Computed values

Formula & Space group & System & Method & Remark & Atomic volume [Å³ per atom] & observed \\
\hline
ordered Mg0.5Hg0.5S & Pmn21 & - & PBEsol & - & 23.9 & - \\
Ge2Sn5Si & Cmm2 & -3% biaxial strain in the (001) plane & r2SCAN & - & 30.6 & - \\
ordered TiIn0.5Al0.5 & I-4m2 & - & MACE-MPA-0 (machine-learned potential) & - & 17.7 & - \\
CaLa2Ir & R3m & at 4 GPa & HSE06 & - & 33.4 & - \\
AsSb3STe5 & R3m & - & r²SCAN+rVV10 & - & 30.0 & - \\
ordered In0.5Al0.5N & R3m & biaxially strained by -1.5% in the (10-10) plane & SevenNet-0 (machine-learned potential) & - & 13.1 & - \\
ZnO & R3m & - & r2SCAN & - & 11.8 & ZnO (P63mc): volume = 11.80 Å³/atom (diffraction) \\
ordered ZnS0.25Se0.75 & P3m1 & at a pressure of 6 GPa & PET-OMat-S (machine-learned potential) & - & 20.9 & - \\
Mg2ZnO3 & Cc & -2.4% biaxial strain in the (001) plane & rigid-ion Morse (force field) & - & 11.6 & - \\
ordered In0.8Al0.2P & Imm2 & - & PET-MAD-S 1.6 (machine-learned potential) & - & 24.6 & - \\
Cs2AgTaSe4 & Fddd & +1% uniaxial strain along [010] & PET-MAD-S 1.6 (machine-learned potential) & - & 35.9 & - \\
TiW2Ta3 & P3m1 & - & r2SCAN & - & 17.0 & - \\
BiSnLi & R-3m & - & mBEEF & - & 27.0 & - \\
BaSrHfPtO6 & Cm & - & r²SCAN+D3(BJ)-ATM & - & 13.3 & - \\
ilmenite NiTiO3 & R-3 & - & r²SCAN+rVV10 & not the ground state & 9.9 & volume = 10.11 Å³/atom (diffraction) \\
SrP & C2/m & - & PET-OMAD-S (machine-learned potential) & - & 29.7 & SrP (P-62m): volume = 28.14 Å³/atom (diffraction) \\
CsGeSbI6 & P312 & - & PET-OMAD-S (machine-learned potential) & - & 48.3 & - \\
B2 PtAl & - & - & r2SCAN & - & 14.4 & - \\
ordered Ga0.25Al0.75N & C2/m & at a pressure of 12 GPa & PET-OMat-S (machine-learned potential) & - & 8.4 & - \\
NbTi3N4 & Pmm2 & - & SevenNet-0 (machine-learned potential) & - & 10.2 & - \\
AlPt2 & Fm-3m & - & r2SCAN & - & 16.1 & - \\
Ti6N & P-31m & biaxially strained by +1% in the (0001) plane & GFN1-xTB (tight binding) & - & 15.8 & - \\
AgCdSeF & P4/nmm & - & r2SCAN & - & 17.7 & - \\
wurtzite gallium phosphide & P63mc & biaxially strained by +1.5% in the (11-20) plane & MS-B86bl & - & 21.2 & unstrained GaP (F-43m): volume = 20.24 Å³/atom (diffraction) \\